Calculated properties

Ga4ScAlN6 [Cm, no. 8]; PBEsol0; calculated minimum vertical band gap: 4.300 eV
TiTaGe4 [F222, no. 22], (100) plane strained biaxially by +0.5%; MACE-MPA-0 (machine-learned potential); strain energy per atom: 0.884 meV per atom; average in-plane stress (tensile positive): 1.748 GPa
ordered NiSi0.75Ge0.25 [Pm, no. 6]; RPBE; calculated band gap Eg: 0.00 eV
MgCr3Ni4O12 [Im-3]; r2SCAN; total magnetic moment per atom: 0.60 μB/atom
Sr2RuSnO6 [I4/m, no. 87], +4.5% [110] uniaxial strain; MACE-MPA-0 (machine-learned potential); strain energy per atom: 12.54 meV per atom; uniaxial normal stress (compression negative): 6.513 GPa
ZrO2 [Pca21], +1% biaxial strain in the (001) plane; PET-OMAD-S (machine-learned potential); strain energy per atom: 2.971 meV per atom; average in-plane stress (tensile positive): 4.169 GPa
In4GaAs2Bi3 [I-4m2, no. 119]; r2SCAN (remark: doubtful); near-Fermi-level density of states (DOS, window half-width ≈ 0.2 eV): 0.064 states/eV per atom
Ni3Sn2Bi2 [C2/m, no. 12]; r2SCAN; calculated band gap Eg: 0.00 eV
Si3Ge7C2 [Cm]; r2SCAN; formation energy from the elements: 0.38 eV per atom
nickel (Ni); revPBE; c12: 145.3 GPa; c44: 121.3 GPa; maximum local spin moment: 0.620 μ_B; Poisson's ratio (Hill): 0.291; isotropic aggregate VP: 5.852 km/s; transverse sound velocity vt of the polycrystalline aggregate: 3.178 km/s [measured: C12 = 152 GPa (single crystal, 293 K, adiabatic), C44 = 124.7 GPa (cubic, single crystal, 298 K), ordered moment = 0.62 μB (for Ni, neutron scattering), Poisson's ratio = 0.304 (A1 (fcc)), longitudinal speed of sound = 6040 m/s (298 K), transverse speed of sound = 2960 m/s (from measured elastic properties)]
Al3PAsSb [Cm]; SevenNet-l3i5 (machine-learned potential) (remark: without LO-TO splitting); highest-frequency Γ mode without LO–TO splitting: 377 1/cm
zinc-blende aluminum phosphide [F-43m, no. 216]; PBE+D3; average electron effective mass: 0.32 m0
ZrTi2 [P6/mmm], +1.5% biaxial strain in the (0001) plane; SevenNet-0 (machine-learned potential) (remark: without LO-TO splitting); highest-frequency Γ mode without LO–TO splitting: 132 1/cm
NbCd3 [Pm-3m, no. 221]; MACE-MPA-0 (machine-learned potential); isotropic aggregate VP: 4.356 km/s; transverse sound velocity vt of the polycrystalline aggregate: 2.412 km/s; θD from elastic constants: 297.0 K
Na4OI2 [I4/mmm]; r2SCAN (remark: doubtful: it includes the strain energy of another functional's geometry); formation energy from the elements: -1.55 eV per atom
Cd2HgSTe2 [Imm2, no. 44], -1.6% [001] uniaxial strain; PBEsol; mean atomic volume: 30.9 Å³/atom
4H diamond (C) [P63/mmc], +1.6% uniaxial strain along [0001]; WC; calculated minimum vertical band gap: 5.038 eV [measured: unstrained C (Fd-3m): smallest direct gap = 7.3 eV (ultraviolet reflectance with Kramers-Kronig analysis)]
AgLi3Se2 [R-3m, no. 166]; AM05; calculated minimum vertical band gap: 1.462 eV
L10 PtPd [P4/mmm], +1.5% biaxial strain in the (001) plane, other dimensions held; EAM (force field) (remark: without LO-TO splitting); highest-frequency Γ mode without LO–TO splitting: 181 1/cm
platinum (Pt); CHGNet 0.3.0 (machine-learned potential); mean atomic volume: 15.7 Å³/atom [measured: volume = 15.08 Å³/atom (diffraction)]
ordered Ge0.4Si0.6 [C2/m, no. 12], (001) plane strained biaxially by +2.4%; PBEsol (remark: doubtful); strain energy per atom: 11.76 meV per atom
In2GaAlO6 [R3], +2% biaxial strain in the (11-20) plane; SevenNet-l3i5 (machine-learned potential); strain energy per atom: 7.851 meV per atom; average in-plane stress (tensile positive): 5.460 GPa
NbTiCSi [P4/mmm, no. 123], under 4.5 GPa; WC; near-Fermi-level density of states (DOS, window half-width ≈ 0.2 eV): 0.437 states/eV per atom; average band velocity magnitude at EF: 4.887 10⁵ m/s
hafnium germanate (HfGeO4) [Pmmm, no. 47], under 5 GPa; r2SCAN; orientationally averaged effective hole mass (harmonic average): 1.915 m0